crystal  space group  system  method  average volume per atom [Å³ per atom]  observed
(Ti0.75V0.25)2AlC  P63/mmc, hexagonal  configurationally random alloy  r2SCAN meta-GGA  13.3  -
orthorhombic VMnCuO4  Cmcm, orthorhombic  -  r2SCAN+U  11.6  volume = 11.67 Å³/atom (293 K, diffraction)
In0.5Y0.5Te  Fm-3m, cubic  configurationally random alloy  r2SCAN+rVV10  32.6  -
hexagonal RuScGe  P-62m, hexagonal  -  r2SCAN meta-GGA  16.1  -
BaZnF4  Cmc21  -  r2SCAN meta-GGA  14.8  volume = 14.79 Å³/atom (10 K, diffraction)
Mn0.5In0.5Pd3  I4/mmm, tetragonal  configurationally random alloy  r2SCAN meta-GGA  15.4  -
In0.1Sc0.9TaO4  P2/c, monoclinic  configurationally random alloy  r2SCAN meta-GGA  11.7  -
Ru0.75Ti0.25O2  P42/mnm, tetragonal  configurationally random alloy  r2SCAN meta-GGA  10.5  -
InAlAs (In content 88.9%)  F-43m, cubic  configurationally random alloy  r2SCAN+rVV10  27.4  -
(Nb0.75Ti0.25)2AlC  P63/mmc, hexagonal  configurationally random alloy  r2SCAN meta-GGA  14.4  -
Pd3PtTe8  C2/m  -  r2SCAN+rVV10  24.6  -
Au0.762Pt0.238Al2  Fm-3m, cubic  configurationally random alloy  r2SCAN meta-GGA  17.9  -